We ran r2SCAN0 on cesium hydroxide (Cmc2_1) and found that its volume is 18.3 Å³ per atom.
When B2 LuIr (Pm-3m) is calculated with PBE+D3, the volume is 18.4 Å³ per atom. When it is measured, the volume is 18.46 Å³/atom (diffraction).
When NaV2O5 (sodium vanadium oxide) (Pmmn) is calculated with r2SCAN+U, the volume is 12.2 Å³ per atom. Experiment gives NaV2O5 (Pmmn) a volume of 12.25 Å³/atom (295 K, diffraction).
When pyrite iron disulfide is calculated with DFT-r2SCAN, the volume is 13.2 Å³ per atom. Measurements on it find a volume of 13.24 Å³/atom (diffraction).
When MgNb2O6 (Pbcn) is calculated with revPBE, the volume is 11.9 Å³ per atom. Experimentally, it has a volume of 11.31 Å³/atom (diffraction).
We ran r2SCAN+D4 on Ti2GeC MAX phase (P63/mmc) and found that its volume is 13.2 Å³ per atom.
When LiV3O8 (P21/m) is calculated with PBE0, the volume is 11.3 Å³ per atom. In the lab, it shows a volume of 11.48 Å³/atom (diffraction).
When sodium sulfite (P-3) is calculated with DFT-PBEsol, the volume is 13.2 Å³ per atom. As measured, Na2SO3 (P-3) has a volume of 13.10 Å³/atom (diffraction).
We ran BLYP on rutile iron(II) fluoride and found that its volume is 12.8 Å³ per atom. In experiments on it, the volume is 12.16 Å³/atom (diffraction).
We ran rev-vdW-DF2 on neodymium tetraboride (P4/mbm) and found that its volume is 10.7 Å³ per atom. Experimentally, it has a volume of 10.56 Å³/atom (diffraction).
We ran optB86b-vdW on Sr(NO3)2 (Pa-3) and found that its volume is 12.9 Å³ per atom. Experiment gives it a volume of 13.09 Å³/atom (diffraction).
We ran rVV10 on GeIn2Li2Se6 (Cc) and found that its volume is 26.7 Å³ per atom. Measurements on it find a volume of 25.68 Å³/atom (296 K, diffraction).
We ran RPBE on hexagonal Na3Sb (P63/mmc) and found that its volume is 31.3 Å³ per atom. As measured, Na3Sb (P63/mmc) has a volume of 29.48 Å³/atom (diffraction).
When SrO2 (I4/mmm) is calculated with DFT-PBE, the volume is 14.4 Å³ per atom. When it is measured, the volume is 13.76 Å³/atom (diffraction).
We ran r2SCAN+D3 on C15 Al2Sc (Fd-3m) and found that its volume is 17.7 Å³ per atom.
We ran optB88-vdW on hcp holmium (P6_3/mmc) and found that its volume is 30.3 Å³ per atom. When it is measured, the volume is 31.12 Å³/atom (diffraction).